{"compound": "HfRu2IrO8", "space_group": "Pmmm", "method": "MACE-MPA-0 (machine-learned potential)", "remark": "without LO-TO splitting", "highest Γ-point phonon frequency [cm-1]": 731}
{"compound": "fluorite CaF2", "system": "ε_[110] = +0.75%, uniaxial", "experiment": "unstrained CaF2 (Fm-3m): smallest direct gap = 12.1 eV (far-UV reflectance)", "method": "DFT-PBE", "theoretical smallest direct gap [eV]": 7.319}
{"compound": "Rb2PbO2", "space_group": "P2_12_12_1, #19", "method": "DFT-PBEsol", "theoretical energy gap [eV]": 2.40}
{"compound": "MnAs", "space_group": "Fm-3m, #225", "experiment": "MnAs (NiAs type, P63/mmc): ordered moment = 3.5 μB (powder, for Mn, 130 K, magnetic form factor extrapolated to zero scattering vector, neutron diffraction)", "method": "DFT-PBE", "D(E) averaged from about 0.2 eV below to about 0.2 eV above E_F [states/eV per atom]": 0.617, "mean Fermi speed [10⁵ m/s]": 6.336, "spin polarization ratio near the Fermi energy [%]": -11.06, "maximum site-projected spin moment [Bohr magnetons]": 3.336}
{"compound": "ordered Ga0.5Sc0.5N", "space_group": "P3m1, #156", "method": "DFT (LDA)", "formation energy from the elements [eV/atom]": -1.28}
{"compound": "RhCu3", "space_group": "Cmmm, #65", "method": "LAK", "D(E) averaged from about 0.2 eV below to about 0.2 eV above E_F [states/eV per atom]": 0.666, "mean Fermi speed [10⁵ m/s]": 4.145}
{"compound": "CdZnO2", "space_group": "P3m1", "system": "+1.5% biaxial strain in the (0001) plane", "method": "PW91", "remark": "doubtful: the gap is so narrow that the bands may be crossed or inverted", "theoretical energy gap [eV]": 0.08}
{"compound": "La2Ag3Cu3Al4", "space_group": "Amm2", "system": "-1.6% uniaxial strain along [010]", "method": "PBE+D3(BJ)", "D(E) averaged from about 0.4 eV below to about 0.4 eV above E_F [states/eV per atom]": 0.431}